DFT results

compound  symmetry  system  method  result  expt.
ThPt2  Pnma  -  PBE  heat of formation -1.1 eV atom⁻¹  -
CsAgGeF6  P312  -  r²SCAN  cell volume per atom 20 Å^3/atom  -
Tl4TeO5  P21  -  r2SCAN+rVV10  heat of formation -0.9 eV atom⁻¹  -
KZr3Te6  R-3  -  r2SCAN, from the elastic constants  longitudinal sound velocity vl (polycrystalline average) 2.67 km s⁻¹; vt (polycrystal) 1.56 km s⁻¹; ΘD (elastic) 140 K  -
Li5Ti3O8  F222  -  r²SCAN  crystallographic density Dx 3.59 g/cm3; energy above the convex hull of competing phases 3 meV/atom; cohesive energy Ec 5.66 eV atom⁻¹  -
NaI·H2O  Pmma  -  r2SCAN+rVV10  magnetization M 0.0 μB/atom  -
CoTeO4  Pnc2  -  r2SCAN+U+rVV10  maximum on-site magnetic moment 2.61 Bohr magnetons; net magnetization 0.00 T; FM stabilisation energy against the most favourable competing order -9 meV per magnetic atom  -
Ba2Ni3  P-3m1  -  PBE  cell volume per atom 28 Å^3/atom  -
HgIn2S4  Fd-3m  -  r2SCAN+rVV10  crystallographic density Dx 5.74 g/cm3; energy above the convex hull of competing phases -32 meV/atom; cohesive energy Ec 3.27 eV atom⁻¹  density = 5.79 g/cm³ (spinel, directly measured density)
Ta9W4Os3S2  P4mm  -  r2SCAN+rVV10  magnetization M 0.0 μB/atom  -
BaCoO3  C2/c  double counting: following, kelvin: 600  PBEsol+DMFT at 600 K  magnetic-ion contribution to the states at the poorer edge of that gap 0.0 %  -
Cu3Au-type Pt3In  -  -  r²SCAN  cell volume per atom 16 Å^3/atom  volume = 15.86 Å³/atom (diffraction)